Computed values

Compound  Space group  Case  Method  Remark  Result  observed
ZrTiV2Mo4N8  C2/m  -  DFT (PBEsol)  -  E_form -1.00 eV atom⁻¹  -
SnGe5  P3m1  neutral vacant Ge site (site 7 of 10), 48-atom cell  DFT (r2SCAN)  doubtful  net spin magnetization integrated over the cell 0.000 μ_B  -
Hf2In5  -  (100)-oriented film, about 10 Å thick  rev-vdW-DF2  -  workfunction 4.00 eV  -
Ti2Ga5  P4/mbm  (100) surface, 4.5 Å film  hybrid DFT (HSE06)  -  calculated band gap Eg 0.00 eV  -
AgAsO3  R-3  (10-11) surface, 12.4 Å film  TASK  -  calculated minimum direct band gap 1.869 eV  -
γ-Ba4Ta2O9  P63/m  Bi-for-Ba substitution (site 3 of 3), 1 in 8  PBEsol+SOC  doubtful: the moment doesn't fit the electron count, so bands are partly filled on this k-mesh  net spin magnetization integrated over the cell 0.791 μ_B; maximum local spin moment 0.300 μ_B; largest magnitude of the atomic orbital moment μL 0.034 μ_B  -
Zn4SSe3  P-43m  As-for-S substitution, 1 in 4  GAM  -  substitutional energy 2.27 eV  -
Y3CTe  Cmcm  (100) surface, 7.6 Å film  DFT (r2SCAN)  doubtful: the average over energy may be far from the value at the Fermi level itself, and can even change the other way  average DOS within approximately ±0.2 eV of the Fermi level 0.491 states/eV per atom  -
Zr4NiPtGe2Si2  Cm  -  DFT (LDA)  doubtful: it includes the strain energy of another functional's geometry  mixing enthalpy with respect to C2/m Zr2NiGeSi and C2/m Zr2PtGeSi 6.821 meV per atom  -
β-Lu2Si2O7  -  Ge-for-Si substitution, 1 in 8  DFT (PBEsol)  -  calculated largest gap near EF 4.516 eV; calculated energy gap between occupied and unoccupied states 4.516 eV  undoped Lu2Si2O7 (C2/m): optical gap 7.15 eV (10 K, exciton peak in synchrotron VUV luminescence excitation)
Zr2TiS3Se3  -  Ta substituting for Zr (next to 3 S and 3 Se) in a sheet, 1 in 6  TM  -  workfunction 5.30 eV  -
BaPdAs(11-20) slab  P-6m2  6.5 Å film  TM  -  average DOS within approximately ±0.2 eV of the Fermi level 1.047 states/eV per atom  -